DFT results

Crystal, Space group, Case, measured, Theory, Result
ZrNbN₂, P4/mmm, biaxially strained by -2.4% in the (110) plane, -, PBE, lattice constant a 3.164 angstrom; unit-cell parameter c 4.407 angstrom; ρ_calc 7.991 g/cm^3; mean nearest-neighbor separation 2.197 angstrom; minimum first-shell coordination distance d_min of N 2.197 angstrom; longest center-to-vertex distance in the N coordination polyhedron 2.276 angstrom
NaCl-type LaSb, -, -, volume = 34.35 Å³/atom (diffraction), PBEsol, V/N 33.6 Å3/atom
In₂O₃, R3̄c, using the Ti₂O₃ cell parameters, "unstrained In2O3 (cubic bixbyite, Ia-3): optical gap = 3.75 eV", HSE03, calculated VBM–CBM gap 4.03 eV
Ti₂ZrMoSi₄, C2/m, -, -, PBEsol, density of states N(E) averaged over approximately E_F ± 0.2 eV 0.560 states/eV per atom
WSe₃, Pm3̄m, -, -, PBE, V/N 30.2 Å3/atom
Ru7Co, Pmmm, +1.6% biaxial strain in the (001) plane, -, PBE, density of states N(E) averaged over approximately E_F ± 0.2 eV 1.244 states/eV per atom; spin polarization near E_F -7.64 %; max. atomic spin moment m_s 1.202 Bohr magnetons; strain energy 12.14 meV atom⁻¹; mean in-plane stress (negative in compression) 9.063 GPa
LiBiO₃, R3̄c, -, LiBiO3 (Pccn): band gap = 1.63 eV, r²SCAN, calculated direct band gap 1.143 eV
fluorite-type CoSi₂, Fm3̄m, -, -, r2SCAN+rVV10, density of states N(E) averaged over approximately E_F ± 0.2 eV 0.320 states/eV per atom; mean Fermi speed 7.888 10⁵ m/s